crystal; symmetry; system; functional; volume [Å³/atom]; expt.
Ho2Te5O13; P-1; -; r²SCAN+rVV10; 14.9; volume = 15.31 Å³/atom (diffraction)
Ni3Ga2Sb4; P4/mmm; -; r²SCAN+rVV10; 19.1; -
Fe3GaO6; C2/c; -; DFT-HSE06; 10.8; -
RbTiCdAs2; Pmmn; -; DFT-r2SCAN; 27.5; -
Zn2CrS4; R3m; -; r²SCAN+rVV10; 18.9; -
TcCCl7; C2/m; -; r²SCAN+rVV10; 23.5; -
LiMn2Ti2VO8; P43212; -; r²SCAN+U; 11.0; -
YAlAs2; Pmn21; -; r²SCAN+rVV10; 23.8; -
Th3Zr2Sb2S; P4/mmm; -; DFT-r2SCAN; 26.6; -
TiRu3O6; P1; -; r²SCAN+U; 10.4; -
Al2CO; Pbca; spin polarisation off; r²SCAN+rVV10; 12.0; -
Ag2IrGa; P2/m; -; DFT-r2SCAN; 15.5; -